ordered Zr$_{0.75}$Ti$_{0.25}$O$_{2}$ [Amm2, orthorhombic], at 8 GPa by mBJ (remark: doubtful) -> hole mass (harmonic mean over directions) 2.056 m_e
TaNSe [P2$_{1}$/c, monoclinic], +1.6% uniaxial strain along [010] by PET-MAD-S 1.6 (machine-learned potential) -> volume 14.7 Å³ per atom
ZnAl$_{2}$O$_{4}$ [Fd-3m, cubic], on the lattice of CdAl2O4 by LDA (remark: without LO-TO splitting) -> highest zone-center phonon 677 cm⁻¹; vs experimental value: unstrained ZnAl2O4 (Fd-3m): highest zone-centre phonon 758 cm⁻¹ (single crystal, Raman)
GeBi$_{2}$SeTe$_{3}$, atomically thin sheet by HSE06@PBE (remark: doubtful: the step to a band edge, which was taken from another method's bands, may not hold here) -> ionization energy 4.60 eV